Simulation summary

According to DFT-r2SCAN, Ga₂TiO₅ in Cmcm has a V/N of 11 A^3/atom.
At the DFT-r2SCAN level, HoFe₃Ge₂ in P6₃/mmc shows a V/N of 16 A^3/atom.
At the r2SCAN+rVV10 level, Hg₄ZnTe₅ in R3m shows a V/N of 33 A^3/atom.
According to DFT-r2SCAN, V₄GaGeC₂ in P6̄m2 has a V/N of 12 A^3/atom.
According to DFT-r2SCAN, Zr₆C₅ in C2/m has a V/N of 14 A^3/atom.
At the r2SCAN+U level, CuZnMoO₅ in C2/m shows a V/N of 14 A^3/atom.
At the DFT-r2SCAN level, CoTi₂Te₄ in C2/m shows a V/N of 24 A^3/atom.
According to DFT-r2SCAN, Ca₂FeTaO₆ in P2₁/m has a V/N of 12 A^3/atom.
At the r2SCAN+rVV10 level, SrCaZn2 in Pmc21 shows a V/N of 29 A^3/atom.
At the r2SCAN+rVV10 level, GeSb2Se4 in R3m shows a V/N of 26 A^3/atom.
At the DFT-r2SCAN level, Cu₃InO₆ in Cmmm shows a V/N of 10 A^3/atom.
According to r2SCAN+rVV10, W₇MoSe₁₆ in P6̄m2 has a V/N of 21 A^3/atom.
According to DFT-r2SCAN, ZrTa₄N in I4/mmm has a V/N of 16 A^3/atom.
According to DFT-r2SCAN, Lu₂Mn₂O₇ in Fd3̄m has a V/N of 11 A^3/atom.
Experimentally, KMgSb (P4/nmm) has a volume of 31.65 Å³/atom (diffraction). At the DFT-r2SCAN level, KMgSb in P4/nmm shows a V/N of 32 A^3/atom.
At the DFT-r2SCAN level, Cd₄Te₃Se in Pmm2 shows a V/N of 34 A^3/atom.
According to DFT-r2SCAN, Mg₂Cu₃Zn in R3̄m has a V/N of 14 A^3/atom.
Experiment gives SrCaSi (Pnma) a volume of 30.63 Å³/atom (diffraction). According to r2SCAN+U, SrCaSi in Pnma has a V/N of 30 A^3/atom.
According to DFT-r2SCAN, Ba₃Au₄Ge₄ in Immm has a V/N of 26 A^3/atom.
At the DFT-HSE06 level, orthorhombic ZnSnN2 in Pna21 shows a V/N of 13 A^3/atom.
At the r2SCAN+U level, K₂Mg₃Ge₅O₁₄ in P1̄ (spin polarization neglected) shows a V/N of 13 A^3/atom.
At the DFT-r2SCAN level, MnTaO₄ in P2/c shows a V/N of 11 A^3/atom.
According to DFT-HSE06, K₂Ti(AsO₄)₂ in P3̄ has a V/N of 16 A^3/atom.
According to HSEsol, Ca₃MoO₆ in P2₁/c has a V/N of 12 A^3/atom.
Experiment gives Na3CrF6 (P21/c) a volume of 12.39 Å³/atom (diffraction). According to r2SCAN+U, Na₃CrF₆ in P2₁/c has a V/N of 12 A^3/atom.
According to r2SCAN+rVV10, Sb₄(P₂Se₆)₃ in P2₁/c has a V/N of 27 A^3/atom.
At the r2SCAN+rVV10 level, Zr₃C₂Bi in P6₃/mmc shows a V/N of 17 A^3/atom.
As measured, BaTiO3 (P4mm) has a volume of 12.81 Å³/atom (298 K, diffraction). At the r2SCAN+rVV10 level, tetragonal BaTiO3 in P4mm shows a V/N of 13 A^3/atom.
According to DFT-r2SCAN, Zr5Sn3O in P63/mcm has a V/N of 20 A^3/atom.
In experiments on MnCrF5 (C2/c), the volume is 13.26 Å³/atom (diffraction). According to r2SCAN+U, MnCrF₅ in C2/c has a V/N of 13 A^3/atom.
At the r2SCAN+rVV10 level, Hg₂SeS in P4̄m2 shows a V/N of 27 A^3/atom.
At the DFT-r2SCAN level, Na₄AgF₅ in Immm shows a V/N of 13 A^3/atom.